DFT results

Ir-Ru-Ni compound IrRu4Ni3 (P2/m) by DFT-r2SCAN -> E_form 0.15 eV per atom
rutile (titanium(IV) oxide) by DFT (LDA) -> cell volume per atom 10.1 Å³/atom; vs experiment: volume 10.41 Å³/atom (diffraction)
Ru-Ag-Cu compound Ru2AgCu5 (P3m1) by vdW-DF3-opt2 -> cell volume per atom 12.9 Å³/atom
Ni-Cu-Sn compound Ni2Cu7Sn3 (Imm2) by DFT-HSE06 -> theoretical band gap 0.00 eV
Rh4Sb4SeS3 (R3) by DFT (LDA) -> orientationally averaged effective hole mass (harmonic average) 0.413 m_e
Mn-Fe-Co-Ni compound MnFe3Co3Ni (Pmm2), at the lattice parameters of MnFe3Pt3Ni by DFT-PBEsol -> DOS within ~0.2 eV of EF 1.197 states/eV per atom, spin polarisation of the electronic states near the Fermi level -70.78 %, maximum atom-resolved spin moment 3.450 μ_B
PbSnTeSe (Pmm2), uniaxially strained by -0.5% along [100] by DFT-HSE06 -> theoretical band gap 0.27 eV
FeSi2 (Cmce), -1.5% biaxial strain in the (100) plane by GLLB-SC -> theoretical min. direct gap 1.288 eV; vs experiment: unstrained FeSi2 (β, Cmce): smallest direct gap 0.87 eV (77 K, optical measurements)
potassium lithium scandium bromide K2LiScBr6 (I4/m), biaxial ε∥ = -0.75%, (001) plane by DFT-r2SCAN -> strain energy 0.375 meV atom⁻¹, half-trace of the in-plane stress tensor (compression negative) -0.261 GPa
HfZr2Ru4Ge2Si2 (Immm), at the lattice parameters of HfZr2Ni4Ge2Si2 by DFT-PBEsol -> θD from elastic constants 377.8 K
YScTaNbO8 (P2), uniaxially strained by +1% along [100] by DFT-r2SCAN -> longest Y bond length in the first coordination shell 2.367 Å, strain averaged over the two transverse directions -0.522 %
C15H7Cl2N4O2 (P21/c), under 0.5 GPa pressure by r²SCAN+D3(BJ) (remark: without LO-TO splitting) -> maximum zone-center phonon frequency (no LO-TO splitting) 3261 cm-1